Simulation summary

[DFT (r2SCAN)] Ca2Y2AgAuTe6 (space group Amm2): lattice constant a = 11.43 Å, lattice constant b = 4.303 Å, lattice constant c = 14.49 Å, density = 6.195 g/cm³, mean distance to the nearest neighbour = 2.905 Å, shortest distance from Te to its first shell of neighbours = 2.741 Å
[DFT (r2SCAN)] Ba2AuP (space group Fm-3m): lattice constant a = 7.877 Å, density = 6.832 g/cm³, mean distance to the nearest neighbour = 3.411 Å
[DFT (PBEsol)] monoclinic Ni2AuZn (space group C2/m): lattice constant a = 5.306 Å, lattice constant b = 5.306 Å, lattice constant c = 3.593 Å, density = 12.47 g/cm³, mean distance to the nearest neighbour = 2.597 Å, mean distance from Zn to its 12 nearest neighbours = 2.616 Å
[hybrid DFT (HSE06)] chalcopyrite ZnSnN2 (space group I-42d): lattice constant a = 4.749 Å, lattice constant c = 9.558 Å, density = 6.536 g/cm³, mean distance to the nearest neighbour = 2.060 Å, shortest distance from N to its first shell of neighbours = 2.059 Å, longest distance from N to its first shell of neighbours = 2.062 Å
[DFT (r2SCAN)] orthorhombic Ca2MgNi2 (space group Immm): lattice constant a = 4.146 Å, lattice constant b = 5.674 Å, lattice constant c = 8.886 Å, density = 3.525 g/cm³, mean distance to the nearest neighbour = 2.661 Å
[HSE06+D3] monoclinic BiSeBr (bismuth selenide bromide) (space group P21/m): lattice constant a = 7.044 Å, lattice constant b = 4.142 Å, lattice constant c = 7.325 Å, density = 6.109 g/cm³, mean distance to the nearest neighbour = 2.889 Å, β of the conventional cell = 110.7 °; vs experimental value: BiSeBr (Pnma): density = 6.94 g/cm³ (298 K, X-ray)
[DFT (r2SCAN)] InTe (space group Fm-3m): lattice constant a = 6.228 Å, density = 6.665 g/cm³, mean distance to the nearest neighbour = 3.114 Å; vs experimental value: a = 6.177 Å (298 K); InTe (I4/mcm): density = 6.29 g/cm³ (298 K)
[DFT (r2SCAN)] tetragonal strontium molybdate(VI): lattice constant a = 5.411 Å, lattice constant c = 11.98 Å, density = 4.686 g/cm³, mean distance to the nearest neighbour = 1.909 Å, mean distance from Sr to its 8 nearest neighbours = 2.598 Å; vs experimental value: a = 5.39, c = 12.021 Å (diffraction), density = 4.662 g/cm³ (298 K)
[DFT (r2SCAN)] tetragonal MgIrNiGa (space group I-4m2): lattice constant a = 4.229 Å, lattice constant c = 6.003 Å, density = 10.67 g/cm³, mean distance to the nearest neighbour = 2.593 Å, mean distance from Mg to its 8 nearest neighbours = 2.593 Å
[DFT (r2SCAN)] tetragonal ZrCuSiP (space group P4/nmm): lattice constant a = 3.578 Å, lattice constant c = 9.508 Å, density = 5.833 g/cm³, mean distance to the nearest neighbour = 2.513 Å; vs experimental value: a = 3.567, c = 9.447 Å
[DFT (PBEsol)] rhombohedral NaClF6 (space group R-3) (remark: doubtful): lattice constant a = 7.661 Å, lattice constant c = 6.390 Å, mean distance from the Na site to its 12 nearest neighbours = 2.784 Å
[DFT (r2SCAN)] Y2ZrN3 (space group I4/mmm): lattice constant a = 3.384 Å, lattice constant c = 14.30 Å, density = 6.306 g/cm³, mean distance to the nearest neighbour = 2.317 Å
[DFT (r2SCAN)] C54 RuAl2: lattice constant a = 4.704 Å, lattice constant b = 7.977 Å, lattice constant c = 8.782 Å, density = 6.250 g/cm³, mean distance to the nearest neighbour = 2.569 Å; vs experimental value: a = 4.716, b = 8.011, c = 8.788 Å (powder, X-ray Rietveld refinement, on the paper's own axes), density = 6.206 g/cm³ (X-ray)
[DFT (r2SCAN)] tetragonal KRbH2F4 (space group I422), at 4 GPa: lattice constant a = 5.564 Å, lattice constant c = 6.716 Å, density = 3.236 g/cm³, mean distance to the nearest neighbour = 1.528 Å, shortest distance from H to its first shell of neighbours = 1.132 Å, longest distance from H to its first shell of neighbours = 1.132 Å
[DFT (r2SCAN)] orthorhombic TiNiGe (space group Pnma): lattice constant a = 6.229 Å, lattice constant b = 3.724 Å, lattice constant c = 7.092 Å, density = 7.235 g/cm³, mean distance to the nearest neighbour = 2.436 Å, shortest distance from Ge to its first shell of neighbours = 2.353 Å; vs experimental value: a = 6.244, b = 3.747, c = 7.147 Å (powder, experimental cell quoted from ICSD 53862, on the paper's own axes), density = 7.11 g/cm³ (NiTiSi type, 293 K, X-ray density, X-ray diffraction)
[DFT (r2SCAN)] Ruddlesden-Popper Ba2SnO4 (space group I4/mmm): lattice constant a = 4.161 Å, lattice constant c = 13.32 Å, density = 6.587 g/cm³, mean distance to the nearest neighbour = 2.236 Å, mean distance from Sn to its 6 nearest neighbours = 2.078 Å; vs experimental value: a = 4.141, c = 13.283 Å (powder); Ba2SnO4 (I4/mmm): density = 6.4 g/cm³ (nanostructure, experimental, nanocrystalline powder, hydrostatic in toluene)